At the DFT-PBEsol level, strontium titanate (SrTiO3) (Amm2, orthorhombic) (under an applied pressure of 4.5 GPa) (remark: without LO-TO splitting) shows a highest optical phonon frequency at Γ of 561 1/cm. As measured, SrTiO3 (cubic perovskite, Pm-3m) at ambient pressure has a highest zone-centre phonon of 546 cm⁻¹ (earlier experimental reports).